Formula, Symmetry, Case, Method, Remark, Result, observed
potassium aurate(III), Immm, compare: structure, LDA, -, volume V calculated within the local density approximation (LDA) 17.45 Å³ per atom; E_f (LDA) -1.021 eV/atom, KAuO2 (Pmmm): volume 15.75 Å³/atom (diffraction)
ThNiSn, F-43m, compare: elements, LDA, -, volume V calculated within the local density approximation (LDA) 22.34 Å³ per atom; E_f (LDA) -0.699 eV/atom, volume 23.35 Å³/atom (diffraction)
K3Sc3Zr2O10, Cmcm, compare: mixture, LDA, -, volume V calculated within the local density approximation (LDA) 14.70 Å³ per atom; E_f (LDA) -3.340 eV/atom, -
Pr₅Pt₃Au, P6₃/mcm, compare: mixture, LDA, 4f levels left out, volume V calculated within the local density approximation (LDA) 24.48 Å³ per atom; E_f (LDA) -0.749 eV/atom, -
Ba₂LaAl₂NbO₉, P-3m1, compare: mixture, LDA, -, volume V calculated within the local density approximation (LDA) 11.63 Å³ per atom; E_f (LDA) -3.431 eV/atom, -
SrP2O6, C2, compare: structure, LDA, -, volume V calculated within the local density approximation (LDA) 13.46 Å³ per atom; E_f (LDA) -2.811 eV/atom, "SrP2O6 (phase not stated): formation enthalpy -587.5 kcal/mol (derived from vapour pressure data, Knudsen effusion); SrP2O6 (P21/c): volume 13.76 Å³/atom (diffraction)"
Li₁₀Cu₂BN₅, R-3m, compare: mixture, LDA, -, volume V calculated within the local density approximation (LDA) 9.33 Å³ per atom; E_f (LDA) -0.643 eV/atom, -
Rb₂KScF₆, R3, compare: structure, LDA, -, volume V calculated within the local density approximation (LDA) 17.90 Å³ per atom; E_f (LDA) -3.483 eV/atom, "Rb2KScF6 (P21/c): volume 18.16 Å³/atom (150 K, diffraction)"
CaBeSi, P6₃/mmc, compare: mixture, LDA, -, volume V calculated within the local density approximation (LDA) 17.81 Å³ per atom; E_f (LDA) -0.388 eV/atom, -
potassium ozonide, I4/mcm, compare: mixture, LDA, -, volume V calculated within the local density approximation (LDA) 14.74 Å³ per atom; E_f (LDA) -0.880 eV/atom; LDA max. site moment 0.26 μB, "volume 16.35 Å³/atom (diffraction), formation enthalpy -0.6742 eV/atom (298 K)"
chromic anhydride, Ama2, compare: mixture, LDA, -, volume V calculated within the local density approximation (LDA) 13.08 Å³ per atom; E_f (LDA) -1.806 eV/atom, "volume 14.71 Å³/atom (diffraction), formation enthalpy -589.5 kJ/mol (298.15 K)"
barium difluoride, P4/nmm, compare: structure, LDA, -, volume V calculated within the local density approximation (LDA) 16.73 Å³ per atom; E_f (LDA) -4.070 eV/atom, "BaF2 (Fm-3m): volume 19.86 Å³/atom (diffraction), formation enthalpy -1207.1 kJ/mol (298 K)"